DFT results

- trigonal ordered WSe1.5Te0.5 (space group P-3m1), P-3m1 order with 5% unlike pairs: PBE+D3(BJ) cell volume per atom 20.9 Å^3/atom
- monoclinic HfVO4 (space group Pc), at 7.5 GPa: GGA-PBEsol cell volume per atom 10.0 Å^3/atom
- defect chalcopyrite CdAl2Te4 (space group I-4), +2% uniaxial strain along [100]: PBEsol+D3(BJ) cell volume per atom 30.2 Å^3/atom
- monoclinic Ga4P2AsSb (space group Cm): PBEsol+D3(BJ) cell volume per atom 22.4 Å^3/atom
- orthorhombic ordered TiSi0.75Ge0.25 (space group Fmmm): GGA-PBEsol cell volume per atom 14.5 Å^3/atom
- trigonal Cr2Zr2C3Si (space group P3m1): DFT-LDA cell volume per atom 11.5 Å^3/atom
- Cd5SeTe4 (space group I4/mmm): PET-OMAD-S (machine-learned potential) cell volume per atom 26.1 Å^3/atom
- orthorhombic WTiO4 (space group Pmn21), at 4 GPa: vdW-DF-cx cell volume per atom 10.7 Å^3/atom
- tetragonal ZnAlGaSe4 (space group I-4): r2SCAN meta-GGA cell volume per atom 24.2 Å^3/atom
- orthorhombic Cd3SSeTe (space group Imm2): GGA-PBEsol cell volume per atom 28.9 Å^3/atom
- tetragonal BaTiO3: GGA-PBEsol (remark: doubtful) cell volume per atom 12.8 Å^3/atom [experiment: volume = 12.86 Å³/atom (diffraction)]
- Ti2Se3Te (space group P3m1): PBE+D3(BJ) cell volume per atom 22.3 Å^3/atom
- monoclinic ordered ReS1.5Se0.5 (space group Pm): PBE+D3(BJ) cell volume per atom 17.9 Å^3/atom
- monoclinic ordered SnS1.5Se0.5 (space group P21/m): PET-OMAD-S+D3(BJ) (machine-learned potential) cell volume per atom 21.7 Å^3/atom
- GeSiCSn (space group Cm): PET-MAD-S 1.6 (machine-learned potential) cell volume per atom 18.3 Å^3/atom
- wurtzite GaN (space group P63mc): r2SCAN meta-GGA cell volume per atom 11.4 Å^3/atom [experiment: volume = 11.52 Å³/atom (diffraction)]